vdW-DF2 gives neodymium zirconate (Nd2Zr2O7) [Fd-3m, #227] an atomic volume of 14.8 Å³/atom. As measured, it has a volume of 13.86 Å³/atom (diffraction).

RPBE gives hexagonal close-packed rhenium an atomic volume of 15.1 Å³/atom. In the lab, Re (P63/mmc) shows a volume of 14.71 Å³/atom (diffraction).